Simulation summary

monoclinic PtAu₃In₂ (space group C2/m)
functional: r2SCAN-L
D(E) averaged from about 0.4 eV below to about 0.4 eV above EF: 0.331 states/eV per atom

B20 ruthenium monosilicide, ruthenium-site rhodium, site fraction 1/16
functional: M08-SO
maximum site-projected spin moment: 0.374 Bohr magnetons

tetragonal CoPt₃ (space group I4/mmm)
functional: DFT (PBEsol)
mean atomic volume: 14.1 Å3/atom
measured: CoPt3 (Pm-3m): volume 14.06 Å³/atom (diffraction)

LaPdGaAl₂, slab cut parallel to the (100) plane, thickness ≈ 9 Å, indexed as {100} in the underlying tetragonal cell, Tl substituted for the outermost Al
functional: r2SCAN meta-GGA
E_vac − EF: 4.03 eV

cubic TiRu₂Ge (space group Fm3̄m), (110)-oriented surface, 6.4 Å slab
functional: r2SCAN meta-GGA
surface energy σ: 2.42 J m⁻²

monoclinic Sc₃Zn₄Al₂ (space group C2/m), (010)-oriented surface, 4.3 Å slab
functional: DFT (PBEsol)
remark: doubtful: the cells may differ in a second way, such as a distortion that only some of them made, so their differences needn't come from the stated change
surface energy σ: 1.49 J m⁻²

Sc2Pt2Ga (space group Immm), (100) surface, 6.3 Å film
functional: r2SCAN meta-GGA
nearest-neighbor distance averaged over all atoms: 2.606 Å
film thickness (nucleus to nucleus): 4.287 Å
shortest interatomic contact: 2.521 Å

Na2LiTlCl6 (space group R3), Pb substituting for Na (site 1 of 2), 1 in 6
functional: HSE06 hybrid DFT
calculated width of the largest electronic gap close to EF: 2.066 eV
calculated HOMO-LUMO gap: 0.983 eV
net spin magnetic moment per cell: 1 Bohr magnetons
maximum site-projected spin moment: 0.331 Bohr magnetons

monoclinic ZnSnSi₂O₇ (space group C2/c)
functional: r2SCAN+D3(BJ)-ATM
calculated width of the largest electronic gap close to EF: 3.635 eV
calculated HOMO-LUMO gap: 3.635 eV

rhombohedral titanium dichloride (space group R3m), two-dimensional (2D) nanosheet, layer count 1
functional: PET-MAD-S 1.6+D3(BJ) (machine-learned potential)
cleaving energy: 0.33 J m⁻²

MgV2P2O10 (space group C2/m), neutral O vacancy (site 1 of 4), 30-atom cell, from the pure elements
functional: vdW-DF-cx
remark: doubtful: it includes the strain energy of another functional's geometry
formation energy E_f: 4.73 eV

ZnPo (space group F-43m), (110) surface, 11.1 Å film
functional: r2SCAN meta-GGA
surface energy σ: 0.25 J m⁻²

cubic Ag₃InTiSe₄ (space group P4̄3m)
functional: M06-SX
me*: 1.13 m_0

La2Cu3Pd3Al (space group P1)
functional: PET-OMat-S (machine-learned potential)
K0: 93 GPa

BP (space group Fmm2)
functional: HSE06 hybrid DFT
calculated band gap: 0.56 eV
measured: BP (F-43m): band gap 2.0 eV (298 K)

rhombohedral TlInBr₃ (space group R3), thallium-site gallium (site 1 of 2), site fraction 1/6
functional: OFR2
substitutional energy: 0.96 eV

tetragonal La₂NiIn₁₀ (space group I4/mmm)
functional: optPBE-vdW
remark: doubtful
D(E) averaged from about 0.4 eV below to about 0.4 eV above EF: 0.510 states/eV per atom

FeCoSi (space group P-62m), Ru substituting for Co, 1 in 9
functional: DFT (PBEsol)
D(E) averaged from about 0.4 eV below to about 0.4 eV above EF: 0.901 states/eV per atom
spin polarization around the Fermi energy: -48.60 %
net spin magnetic moment per cell: 24.48 Bohr magnetons
maximum site-projected spin moment: 2.427 Bohr magnetons

tetragonal MgIrCu₂ (space group P4/mmm), neutral vacancy on the iridium sublattice, periodic cell with 32 atoms
functional: r2SCAN meta-GGA
D(E) averaged from about 0.4 eV below to about 0.4 eV above EF: 0.450 states/eV per atom

InGa2Sn (space group P4/nmm), (100) surface, 9.8 Å film
functional: DFT (PBEsol)
nearest-neighbor distance averaged over all atoms: 2.896 Å
film thickness (nucleus to nucleus): 7.646 Å
shortest interatomic contact: 2.792 Å

orthorhombic MgLa₃Pt₂AuIn₂ (space group Amm2)
functional: HSE06 hybrid DFT
D(E) averaged from about 0.2 eV below to about 0.2 eV above EF: 0.580 states/eV per atom

triclinic SnGeSi₂O₈ (space group P1)
functional: LAK
remark: doubtful: it includes the strain energy of another functional's geometry
heat of formation: -2.37 eV/atom

orthorhombic CuIrGeS₄ (space group Imma), neutral hydrogen interstitial, relative to the pure elements, supercell of 28 atoms
functional: r2SCAN meta-GGA
formation energy E_f: 1.43 eV

lacunar spinel V4GeSe8 (space group F-43m)
functional: LDA+SOC
D(E) averaged from about 0.4 eV below to about 0.4 eV above EF: 0.723 states/eV per atom
maximum site-projected spin moment: 0.426 Bohr magnetons
maximum absolute m_orb over all atomic sites: 0.018 Bohr magnetons